{"compound": "ordered KHfBr0.5Cl2.5", "space_group": "Amm2", "method": "MACE-MPA-0 (machine-learned potential)", "remark": "doubtful: the cell and its end members may not have kept one structure", "alloy formation enthalpy from the P63/mmc parent compounds KHfCl3 and KHfBr3 [meV/atom]": -16.02}
{"compound": "LaPtSi (lanthanum platinum silicide)", "space_group": "Fdd2", "method": "AM05", "N(E) within ~0.4 eV of EF [states/eV per atom]": 0.670}
{"compound": "NaPoSe2", "space_group": "I4_1/amd", "method": "PET-MAD-S 1.6 (machine-learned potential)", "remark": "without LO-TO splitting", "highest phonon wavenumber at q = 0 (without LO–TO splitting) [cm^-1]": 167}
{"compound": "Hf2ZrN2 (hafnium zirconium nitride)", "space_group": "R3m", "method": "DFT-PBEsol", "min. optical phonon freq. at Γ (imag. as negative) [cm^-1]": 69.06}
{"compound": "CaPtAl2", "system": "(11-20) film, about 9 Å thick (on the ordered crystal's own axes), with Ga for the outermost Al", "method": "DFT-r2SCAN", "electron work function [eV]": 3.82}
{"compound": "Ta2AlC MAX phase", "space_group": "P63/mmc", "system": "Cr substituting for Al, 1 in 8", "method": "MACE-MPA-0 (machine-learned potential)", "substitution energy [eV]": 1.86}
{"compound": "vanadium monoboride (VB)", "space_group": "P2_1/m", "method": "DFT-r2SCAN", "N(E) within ~0.4 eV of EF [states/eV per atom]": 0.306}
{"compound": "Co2Pt3NiCuAu", "space_group": "P-1", "method": "PBEsol+DMFT", "largest long-lived d-shell local moment in the paramagnetic state [μB]": 1.609, "maximum equal-time d-shell moment [μB]": 1.886, "quasiparticle mass enhancement": 3.888}
{"compound": "intermetallic Ru2NiCu", "space_group": "P4/mmm", "method": "DFT-r2SCAN", "a-axis length [angstrom]": 2.561, "lattice parameter c [angstrom]": 7.543}
{"compound": "InZnNO", "space_group": "Pca2_1", "system": "neutral indium-on-zinc antisite defect (In_{Zn}), 32-atom supercell, elemental reference states", "method": "DFT-PBEsol", "formation energy [eV]": 0.54}
{"compound": "Mn3ZnC (manganese zinc carbide)", "space_group": "Pm-3m", "method": "DFT-r2SCAN", "N(E) within ~0.4 eV of EF [states/eV per atom]": 0.630, "DOS spin polarization near EF [%]": -10.68, "maximum spin magnetic moment on a single atom [μB]": 2.736, "measured": "ordered moment 1.3 μB (powder, for Mn, 295 K, neutron diffraction)"}
{"compound": "ordered SnGe1.5Si0.5N4", "space_group": "R3m", "system": "neutral tin vacancy defect (v_{Sn}) (4-fold site), 28-site supercell", "method": "DFT-PBEsol", "calculated E_LUMO − E_HOMO [eV]": 0.000}
{"compound": "RuPt2", "space_group": "I4/mmm", "system": "(001) surface, 5.8 Å film", "method": "DFT-r2SCAN", "remark": "doubtful", "N(E) within ~0.2 eV of EF [states/eV per atom]": 1.332}
{"compound": "ordered Mg0.4Hg0.2Zn0.4Te", "space_group": "Imm2", "method": "HISS", "me* [m_0]": 0.15}
{"compound": "copper germanate (CuGeO3)", "space_group": "P2_1/c", "system": "(010)-oriented surface, film 13.5 angstroms in thickness", "method": "r2SCAN+D3(BJ)", "EA [eV]": 6.13}
{"compound": "intermetallic Ca4IrCu(001)", "space_group": "C2/c", "system": "film 5.3 angstroms in thickness", "method": "DFT-HSE06", "calculated energy band gap [eV]": 0.00}
{"compound": "CuAgIn2Te4", "space_group": "Pm", "method": "PET-MAD-S 1.6 (machine-learned potential)", "V/N [A^3/atom]": 31.9}
{"compound": "Ag2SnSe3 (silver tin selenide)", "space_group": "Fdd2", "system": "silver-site cadmium (Cd_{Ag}) (site 1 of 3), sublattice concentration 1/8", "method": "DFT-PBEsol", "a-axis length [angstrom]": 8.539, "cell parameter along the b axis [angstrom]": 25.61, "lattice parameter c [angstrom]": 11.97, "⟨dNN⟩ (dopant site, 4-fold coordination) [angstrom]": 2.670, "volumetric strain based on volume per atom [%]": 1.745}
{"compound": "intermetallic BaCaMgAu2", "space_group": "I-4m2", "system": "neutral gold vacancy defect (v_{Au}), 25-site supercell", "method": "DFT-r2SCAN", "N(E) within ~0.4 eV of EF [states/eV per atom]": 0.618}
{"compound": "TaMnFeSn", "space_group": "F-43m", "system": "(110) surface, 6.4 Å film", "method": "PBEsol+SOC", "remark": "doubtful", "electron work function [eV]": 4.53}
{"compound": "intermetallic MgW4Ir5(110)", "space_group": "P4/mmm", "system": "film 3.9 angstroms in thickness", "method": "r2SCAN+D3(BJ)", "electron work function [eV]": 4.64}
{"compound": "TaCrAlC (tantalum chromium aluminum carbide)", "space_group": "P-6m2", "method": "DFT-PBEsol", "speed of sound (shear waves, polycrystal) [km s⁻¹]": 3.760, "elastic Debye temperature θD [K]": 532.6}
{"compound": "CaBa2TeO6(110)", "space_group": "Fm-3m", "system": "film 5.9 angstroms in thickness", "method": "DFT-r2SCAN", "EA [eV]": 2.44}
{"compound": "CdSnHg2Se4 (cadmium tin mercury selenide)", "space_group": "Pmn2_1", "method": "N12", "remark": "doubtful", "directionally averaged hole effective mass (harmonic mean) [m_0]": 0.894}